DFT results

In2Al3P2As3 (space group Imm2), on the lattice of Ga2Al3P2As3 by hybrid DFT (HSE06) -> calculated smallest direct gap 2.029 eV
ScGe$_2$SbTe$_5$ (space group P3m1) by DFT (LDA) -> calculated smallest direct gap 0.444 eV
strontium lutetium copper sulfide SrLuCuS$_3$ (space group Cmcm) by AM05 -> calculated smallest direct gap 1.419 eV
strontium molybdenum oxide Sr$_3$Mo$_2$O$_9$ (space group R$\bar{3}$c) by DFT (LDA) -> calculated smallest direct gap 2.766 eV
Sr2TiSnO6 (space group Fm-3m), +2% biaxial strain in the (001) plane by hybrid DFT (HSE06) -> calculated smallest direct gap 4.588 eV
rock-salt CsCl (space group Fm-3m) by GW (G0W0@PBE) -> calculated smallest direct gap 7.608 eV; vs experimental value: CsCl (Pm-3m): band gap 8.3 eV
potassium mercury bromide KHgBr$_3$ (space group R3c) by hybrid DFT (HSE06) -> calculated smallest direct gap 1.075 eV
titanium tin sulfide TiSnS$_4$, two-dimensional crystal by hybrid DFT (HSE06) -> calculated smallest direct gap 1.545 eV
lithium palladium oxide Li$_2$PdO$_2$ (space group Immm) by B3LYP+D3(BJ) -> calculated smallest direct gap 3.987 eV
tungsten molybdenum oxide WMoO$_4$, two-dimensional crystal by PBE0@PBE -> calculated smallest direct gap 3.246 eV
magnesium zinc tin oxide MgZnSn$_2$O$_6$ (space group R3) by DFT (PBEsol) -> calculated smallest direct gap 2.077 eV
strontium magnesium nitride SrMg$_2$N$_2$ (space group P4mm), -0.5% uniaxial strain along [100] by GW (G0W0@PBE) -> calculated smallest direct gap 2.129 eV
hafnium tin sulfide HfSnS$_4$ (space group P$\bar{3}$m1) by rev-vdW-DF2 -> calculated smallest direct gap 1.545 eV
magnesium beryllium nitride MgBe$_2$N$_2$ (space group P$\bar{3}$m1) by GW (G0W0@LDA) -> calculated smallest direct gap 6.964 eV
hafnium zirconium oxide HfZr$_3$O$_8$ (space group P1), -1.5% uniaxial strain along [001] by HSE06@PBE -> calculated smallest direct gap 5.652 eV
TiSiC$_2$ (space group R3m), -2% biaxial strain in the (0001) plane by WC -> calculated smallest direct gap 1.308 eV